Calculated properties

NbS₂ (space group P6₃/mmc, No. 194) / PBE / near-Fermi-level density of states (DOS, window half-width ≈ 0.2 eV) 0.843 states/eV per atom
TiSiO₄ (space group Cmmm, No. 65) / HSEsol / computed min. direct gap 2.600 eV
BiSc₂O₄Cl (space group P4/mmm, No. 123), P dopant on an O site (P_O), x_P = 25% / MS2 (remark: doubtful: the moment doesn't fit the electron count, so bands are partly filled on this k-mesh) / total spin moment m_s of the cell 0.753 Bohr magnetons / largest atomic spin magnetic moment 0.218 Bohr magnetons
ordered In₀.₂₅Al₀.₅Ga₀.₂₅As₀.₇₅Sb₀.₂₅ (space group Cm, No. 8) / PBEsol / computed bandgap 0.52 eV
Cu₃InO₂ (space group R3̄m, No. 166), (0001) face, 6.5 Å thin film / RPBE (remark: doubtful: it includes the strain energy of another functional's geometry) / surface energy per unit area -0.01 J m-2
BaPbTi2O6 (space group I4mm), neutral Li interstitial, 30-atom cell, from the pure elements / PBEsol / energy of formation 0.02 eV
In₃P₂As (space group I4̄m2, No. 119), (100) face, 6.4 Å thin film / PBE / EA 4.45 eV
FeBr₃ (space group R3̄, No. 148), -2.4% biaxial strain in the (0001) plane / LDA (remark: doubtful: it relaxed to a cell whose proportions differ from the given one's by over 8%) / largest atomic spin magnetic moment 3.419 Bohr magnetons; vs observed: unstrained FeBr3 (R-3): ordered moment = 4.9 μB (single crystal, for Fe, 4.8 K, single-crystal neutron diffraction)
AgCo (space group R3̄m, No. 166), (112̄0) face, 5.3 Å thin film / PBEsol / E_vac − E_F 4.39 eV
In₂Sc₂YN₅ (space group Imm2, No. 44) / LDA / computed largest eigenvalue gap in the neighborhood of the Fermi level 0.909 eV / computed HOMO-LUMO energy gap ΔE_HL 0.909 eV
IrCaO₃ (space group Cmcm, No. 63), neutral O vacancy (V_O) (5-fold site), calculated in a cell of 30 atoms / r2SCAN / near-Fermi-level density of states (DOS, window half-width ≈ 0.4 eV) 0.381 states/eV per atom / spin polarization near E_F -14.03 %
HfGeSi₄N₈ (space group I4̄, No. 82) / SCAN (remark: doubtful: it includes the strain energy of another functional's geometry) / energy relative to the composition-weighted average of GeSi₂N₄ and HfSi₂N₄ in their I4̄2d forms 59.38 meV/atom
ordered Cd₀.₂Zn₀.₈Se (space group I4̄m2, No. 119), (100) face, 8.2 Å thin film / PBE / mean nearest-neighbour distance 2.457 angstrom / slab thickness between the outermost nuclei 6.733 angstrom / minimum distance between any two atoms 2.427 angstrom
TiNbO₄ (space group Cmmm, No. 65), (010) face, 6.8 Å thin film / r2SCAN / computed bandgap 0.00 eV
spinel Rh₂MnO₄ / LDA+U / largest atomic spin magnetic moment 4.532 Bohr magnetons
SnSb (space group I-4m2), (100) surface, 8.9 Å film / PBEsol / E_vac − E_F 4.37 eV
LiNbO3-type ZnGeO₃ (space group R3c, No. 161), neutral Zn-on-Ge antisite (Zn_Ge), calculated in a cell of 40 atoms / MS2 / total spin moment m_s of the cell 2 Bohr magnetons / largest atomic spin magnetic moment 0.141 Bohr magnetons
ordered Si₀.₅Ge₀.₅ (space group Cm, No. 8), neutral Ge vacancy (V_Ge) (next to 1 Ge and 3 Si), in the silicon-rich limit, using a cell of 36 atoms / PBE (remark: doubtful) / energy of formation 3.06 eV
Al₂CuRu (space group Cmme, No. 67), (110) face, 4.3 Å thin film / PBE / mean nearest-neighbour distance 2.499 angstrom / slab thickness between the outermost nuclei 2.399 angstrom / minimum distance between any two atoms 2.452 angstrom
GaAuTe₂ (space group P3m1, No. 156) / LDA / cell parameter a 4.381 angstrom / unit cell dimension c 7.042 angstrom / density 7.404 g/cm3 / mean nearest-neighbour distance 2.630 angstrom / minimum distance between any two atoms 2.583 angstrom
ordered MgSn₀.₂₅Si₀.₇₅N₂ (space group P3m1, No. 156) / PBEsol / electron effective mass m* 0.23 m_e
Mg2Si (space group Fm-3m), (110) surface, 11.2 Å film / RPBE (remark: doubtful: it includes the strain energy of another functional's geometry) / surface energy per unit area 0.75 J m-2
ordered Hf₀.₇₅Ti₀.₂₅C (space group R3̄m, No. 166) / LDA / near-Fermi-level density of states (DOS, window half-width ≈ 0.2 eV) 0.147 states/eV per atom
MgCd2O3 (space group P-3m1), neutral O vacancy (next to 3 Cd and 3 Mg), 24-atom cell / PBE / mean outward NN displacement Δr around the defect 0.004 angstrom / maximum atomic displacement in the host lattice 0.152 angstrom
KLi2PS4 (space group I-42m), neutral Li-on-P antisite, 32-atom cell / PBE / computed largest eigenvalue gap in the neighborhood of the Fermi level 1.971 eV / computed HOMO-LUMO energy gap ΔE_HL 1.971 eV
ordered Sn₀.₂₅Si₀.₇₅ (space group Cmcm, No. 63), neutral Si-on-Sn antisite (Si_Sn), in the silicon-rich limit, using a cell of 32 atoms / r2SCAN / energy of formation 0.30 eV
3R-NiAgO₂ / HSE06 / largest atomic spin magnetic moment 1.208 Bohr magnetons; vs observed: NiAgO2 (2H hexagonal, charge-ordered sqrt3 x sqrt3 cell, P6322): ordered moment = 1.522 μB (for Ni, 4 K, neutron powder diffraction)
PtHfSe₃Te (space group Pm, No. 6), isolated sheet, 1-layer / rev-vdW-DF2 (remark: doubtful) / E_vac − E_F 4.97 eV
NbW3S8 (space group Cm), sheet, 2 layers / r2SCAN+rVV10 / E_vac − E_F 5.95 eV
rutile GeO₂ (space group P4₂/mnm, No. 136), (100) face, 6.7 Å thin film / LAK / EA 6.10 eV
ordered W₀.₅Mo₀.₅ (space group C2/m, No. 12), (100) face, 8.9 Å thin film / vdW-DF-cx (remark: doubtful: it includes the strain energy of another functional's geometry) / surface energy per unit area 3.63 J m-2
TiHfBN (space group R3m, No. 160), C dopant on a N site (C_N), x_C = 25% / MS2 / near-Fermi-level density of states (DOS, window half-width ≈ 0.4 eV) 0.258 states/eV per atom